Calculated properties

Calculations on Cs2W3O12Te in P6_3 with rev-vdW-DF2 yield a G_iso of 31.7 GPa, a tensile modulus (isotropic) of 80.5 GPa, an isotropic transverse contraction ratio of 0.268, an elastic stiffness coefficient c11 of 159 GPa, an elastic stiffness coefficient c12 of 60.2 GPa and an elastic stiffness coefficient c13 of 30.6 GPa. In the lab, TiB2 (P6/mmm) shows a shear modulus of 230 GPa (300 K), a Young's modulus of 510 GPa (fibre), a Poisson's ratio of 0.11 (ceramic, hot pressed), a C11 of 690 GPa (single crystal), a C12 of 48.98 GPa (single crystal, 300 K) and a C13 of 99 GPa (hexagonal). Calculations on AlB2-type titanium diboride with BLYP yield a G_iso of 231 GPa, a tensile modulus (isotropic) of 522 GPa, an isotropic transverse contraction ratio of 0.130, an elastic stiffness coefficient c11 of 604 GPa, an elastic stiffness coefficient c12 of 68.8 GPa and an elastic stiffness coefficient c13 of 94.3 GPa. In the lab, Ti (P63/mmc) shows a shear modulus of 45.6 GPa (α), a Young's modulus of 105 GPa (alpha, polycrystal), a Poisson's ratio of 0.34 (>99% purity), a C11 of 162 GPa (hcp alpha, single crystal, ultrasonic), a C12 of 92 GPa (hcp) and a C13 of 69 GPa (hcp, single crystal, 298 K). With r²SCANh, we obtain for α-titanium in P6_3/mmc a G_iso of 66.5 GPa, a tensile modulus (isotropic) of 169 GPa, an isotropic transverse contraction ratio of 0.272, an elastic stiffness coefficient c11 of 213 GPa, an elastic stiffness coefficient c12 of 84.4 GPa and an elastic stiffness coefficient c13 of 76.5 GPa. When In (I4/mmm) is measured, the shear modulus is 3.8 GPa (tetragonal), the Young's modulus is 10.8 GPa (in tension), the Poisson's ratio is 0.45 (298 K), the C11 is 44.5 GPa (single crystal, 293 K), the C12 is 39.5 GPa (single crystal, 293 K) and the C13 is 41 GPa (tetragonal, In type). Calculations on In (indium) in I4/mmm with MS2 yield a G_iso of 8.83 GPa, a tensile modulus (isotropic) of 24.9 GPa, an isotropic transverse contraction ratio of 0.409, an elastic stiffness coefficient c11 of 69.4 GPa, an elastic stiffness coefficient c12 of 28.9 GPa and an elastic stiffness coefficient c13 of 40.5 GPa. Experimentally, GaP (F-43m) has a shear modulus of 55.3 GPa (isotropic average of measured elastic constants), a Young's modulus of 140 GPa, a Poisson's ratio of 0.31 (single crystal), a C11 of 141.2 GPa (cubic ZnS structure) and a C12 of 62.53 GPa (single crystal, 300 K). Calculations on zinc-blende gallium phosphide in F-43m with rVV10 yield a G_iso of 50.0 GPa, a tensile modulus (isotropic) of 123 GPa, an isotropic transverse contraction ratio of 0.226, an elastic stiffness coefficient c11 of 122 GPa, an elastic stiffness coefficient c12 of 51.2 GPa and an elastic stiffness coefficient c13 of 51.2 GPa. In the lab, FeS2 (Pa-3) shows a shear modulus of 125.7 GPa (pyrite, single crystal, 298 K), a Young's modulus of 286.8 GPa (pyrite, 298 K, average value), a Poisson's ratio of 0.15 (pyrite), a C11 of 360.9 GPa (pyrite, single crystal, approximate, bending and torsion) and a C12 of 32 GPa (single crystal, x-ray thermal diffuse scattering). Calculations on cubic iron(II) disulfide with r²SCAN yield a G_iso of 145 GPa, a tensile modulus (isotropic) of 332 GPa, an isotropic transverse contraction ratio of 0.145, an elastic stiffness coefficient c11 of 407 GPa, an elastic stiffness coefficient c12 of 29.8 GPa and an elastic stiffness coefficient c13 of 29.8 GPa. Calculations on tetragonal zircon BVO in I4_1/amd with PBE+D3 yield a G_iso of 35.4 GPa, a tensile modulus (isotropic) of 96.6 GPa, an isotropic transverse contraction ratio of 0.363, an elastic stiffness coefficient c11 of 198 GPa, an elastic stiffness coefficient c12 of 41.2 GPa and an elastic stiffness coefficient c13 of 85.3 GPa. Experimentally, BeAl2O4 (Pnma) has a shear modulus of 158.58 GPa (olivine, 298 K, Hill average from single-crystal constants, ultrasonic pulse), a Young's modulus of 446 GPa and a Poisson's ratio of 0.3. With HSE06+D3, we obtain for BeAl2O4 (beryllium aluminate) in Pnma a G_iso of 171 GPa, a tensile modulus (isotropic) of 417 GPa, an isotropic transverse contraction ratio of 0.219, an elastic stiffness coefficient c11 of 464 GPa, an elastic stiffness coefficient c12 of 132 GPa and an elastic stiffness coefficient c13 of 117 GPa. Calculations on spinel V2FeO4 with r²SCAN yield a G_iso of 67.9 GPa, a tensile modulus (isotropic) of 183 GPa, an isotropic transverse contraction ratio of 0.348, an elastic stiffness coefficient c11 of 285 GPa, an elastic stiffness coefficient c12 of 159 GPa and an elastic stiffness coefficient c13 of 159 GPa. When Hf (P63/mmc) is measured, the shear modulus is 55.8 GPa (single crystal, Hill average of measured single-crystal constants), the Young's modulus is 138 GPa (hexagonal, 298 K), the Poisson's ratio is 0.3 (97.0 wt% Hf, 2.8 wt% Zr), the C11 is 181 GPa (hcp, single crystal), the C12 is 77 GPa (hexagonal, single crystal, 298 K) and the C13 is 66 GPa (hexagonal, single crystal, 298 K). With GGA-PBEsol, we obtain for hcp Hf in P63/mmc a G_iso of 56.4 GPa, a tensile modulus (isotropic) of 145 GPa, an isotropic transverse contraction ratio of 0.287, an elastic stiffness coefficient c11 of 188 GPa, an elastic stiffness coefficient c12 of 73.6 GPa and an elastic stiffness coefficient c13 of 73.3 GPa. In experiments on EuO (Fm-3m), the C11 is 192 GPa (78 K) and the C12 is 42.5 GPa (78 K). Calculations on EuO (europium monoxide) in Fm-3m with revPBE+D3 yield a G_iso of 66.1 GPa, a tensile modulus (isotropic) of 162 GPa, an isotropic transverse contraction ratio of 0.229, an elastic stiffness coefficient c11 of 217 GPa, an elastic stiffness coefficient c12 of 41.2 GPa and an elastic stiffness coefficient c13 of 41.2 GPa. Experiment gives MoC (hexagonal) a Poisson's ratio of 0.204. With revPBE+D3, we obtain for gamma'-molybdenum monocarbide in P6_3/mmc a G_iso of 147 GPa, a tensile modulus (isotropic) of 387 GPa, an isotropic transverse contraction ratio of 0.319, an elastic stiffness coefficient c11 of 530 GPa, an elastic stiffness coefficient c12 of 175 GPa and an elastic stiffness coefficient c13 of 337 GPa. With LAK, we obtain for L12 Rh3Nb a G_iso of 138 GPa, a tensile modulus (isotropic) of 346 GPa, an isotropic transverse contraction ratio of 0.252, an elastic stiffness coefficient c11 of 369 GPa, an elastic stiffness coefficient c12 of 165 GPa and an elastic stiffness coefficient c13 of 165 GPa. With PBE0, we obtain for smithsonite (ZnCO3) in R-3c a G_iso of 55.3 GPa, a tensile modulus (isotropic) of 145 GPa, an isotropic transverse contraction ratio of 0.312, an elastic stiffness coefficient c11 of 256 GPa, an elastic stiffness coefficient c12 of 115 GPa and an elastic stiffness coefficient c13 of 77.2 GPa. With GGA-PBE, we obtain for orthorhombic europium manganite a G_iso of 69.1 GPa, a tensile modulus (isotropic) of 181 GPa, an isotropic transverse contraction ratio of 0.308, an elastic stiffness coefficient c11 of 220 GPa, an elastic stiffness coefficient c12 of 109 GPa and an elastic stiffness coefficient c13 of 107 GPa. As measured, Mg(OH)2 (P-3m1) has a shear modulus of 33.4 GPa (Brillouin elastic constants), a C11 of 156.7 GPa (brucite, trigonal, single crystal, 300 K, Brillouin scattering), a C12 of 44.4 GPa (brucite (CdI2-type, trigonal), single crystal, 300 K, Brillouin spectroscopy) and a C13 of 12 GPa (brucite, trigonal, single crystal, 300 K, Brillouin scattering). Calculations on brucite magnesium hydroxide with vdW-DF-cx yield a G_iso of 40.6 GPa, a tensile modulus (isotropic) of 96.6 GPa, an isotropic transverse contraction ratio of 0.189, an elastic stiffness coefficient c11 of 159 GPa, an elastic stiffness coefficient c12 of 44.2 GPa and an elastic stiffness coefficient c13 of 12.0 GPa. With revTPSS, we obtain for kieserite-type FeSO4·H2O a G_iso of 23.5 GPa, a tensile modulus (isotropic) of 59.9 GPa, an isotropic transverse contraction ratio of 0.276, an elastic stiffness coefficient c11 of 121 GPa, an elastic stiffness coefficient c12 of 55.0 GPa and an elastic stiffness coefficient c13 of 29.3 GPa. In the lab, RbF (Fm-3m) shows a shear modulus of 12.84 GPa (NaCl structure, polycrystal, 298 K, Voigt-Reuss-Hill average of single-crystal constants, from single-crystal elastic constants), a Young's modulus of 33.35 GPa (NaCl structure, polycrystal, 298 K, Voigt-Reuss-Hill average of single-crystal constants, from single-crystal elastic constants), a Poisson's ratio of 0.299 (rock salt, 295 K, Hill average of single-crystal constants, ultrasonic pulse), a C11 of 57 GPa (rock salt, single crystal) and a C12 of 12.55 GPa (NaCl structure, single crystal, adiabatic, extrapolated to 0 K). Calculations on rock-salt RbF in Fm-3m with GGA-PBE yield a G_iso of 13.1 GPa, a tensile modulus (isotropic) of 33.5 GPa, an isotropic transverse contraction ratio of 0.274, an elastic stiffness coefficient c11 of 48.6 GPa, an elastic stiffness coefficient c12 of 12.6 GPa and an elastic stiffness coefficient c13 of 12.6 GPa. In experiments on CaMoO4 (I41/a), the shear modulus is 40 GPa, the Young's modulus is 103 GPa, the Poisson's ratio is 0.291 (293 K, Hill average from single-crystal elastic constants), the C11 is 144.7 GPa (tetragonal, single crystal, 298 K), the C12 is 65 GPa (powellite, single crystal, 298 K) and the C13 is 46.6 GPa (tetragonal, single crystal, 298 K). Calculations on powellite (calcium molybdate) with RPBE yield a G_iso of 27.7 GPa, a tensile modulus (isotropic) of 72.2 GPa, an isotropic transverse contraction ratio of 0.302, an elastic stiffness coefficient c11 of 110 GPa, an elastic stiffness coefficient c12 of 38.5 GPa and an elastic stiffness coefficient c13 of 40.9 GPa. In the lab, CuInSe2 (I-42d) shows a shear modulus of 21.81 GPa (polycrystal, 295 K, from pulse-echo speeds of sound), a Young's modulus of 68.8 GPa (chalcopyrite, ultrasound) and a Poisson's ratio of 0.35 (polycrystal, 295 K, from pulse-echo speeds of sound). Calculations on chalcopyrite copper indium diselenide with RPBE yield a G_iso of 20.9 GPa, a tensile modulus (isotropic) of 54.4 GPa, an isotropic transverse contraction ratio of 0.303, an elastic stiffness coefficient c11 of 62.8 GPa, an elastic stiffness coefficient c12 of 37.5 GPa and an elastic stiffness coefficient c13 of 37.7 GPa. In experiments on ZrC (Fm-3m), the shear modulus is 170 GPa (single crystal), the Young's modulus is 400 GPa (ceramic, typical value), the Poisson's ratio is 0.196, the C11 is 470 GPa (roughly, at room temperature, from phonon dispersion curves) and the C12 is 98.7 GPa (single crystal, 298 K, carbon-deficient, ZrC0.89 to ZrC0.94). Calculations on rock-salt ZrC in Fm-3m with vdW-DF2 yield a G_iso of 147 GPa, a tensile modulus (isotropic) of 355 GPa, an isotropic transverse contraction ratio of 0.203, an elastic stiffness coefficient c11 of 399 GPa, an elastic stiffness coefficient c12 of 99.3 GPa and an elastic stiffness coefficient c13 of 99.3 GPa. Experiment gives Ru4CeSb12 (Im-3) a C11 of 152 GPa (filled skutterudite, single crystal, 77 K, ultrasonic phase comparison). With GGA-PBEsol, we obtain for Ru4CeSb12 in Im-3 a G_iso of 60.8 GPa, a tensile modulus (isotropic) of 153 GPa, an isotropic transverse contraction ratio of 0.262, an elastic stiffness coefficient c11 of 219 GPa, an elastic stiffness coefficient c12 of 51.5 GPa and an elastic stiffness coefficient c13 of 51.5 GPa. In the lab, AlTi4N3 (P63/mmc) shows a shear modulus of 127 GPa (polycrystal, less than 1 vol% TiN), a Young's modulus of 310 GPa (polycrystal, under 1 vol% TiN) and a Poisson's ratio of 0.22 (polycrystal, 295 K, ultrasonic pulse-echo). Calculations on AlTi4N3 in P63/mmc with HSE06+D3 yield a G_iso of 187 GPa, a tensile modulus (isotropic) of 447 GPa, an isotropic transverse contraction ratio of 0.194, an elastic stiffness coefficient c11 of 492 GPa, an elastic stiffness coefficient c12 of 127 GPa and an elastic stiffness coefficient c13 of 127 GPa. With r²SCAN+rVV10, we obtain for Cd2SiO4 (cadmium orthosilicate) in Fddd a G_iso of 46.1 GPa, a tensile modulus (isotropic) of 124 GPa, an isotropic transverse contraction ratio of 0.347, an elastic stiffness coefficient c11 of 207 GPa, an elastic stiffness coefficient c12 of 75.7 GPa and an elastic stiffness coefficient c13 of 140 GPa.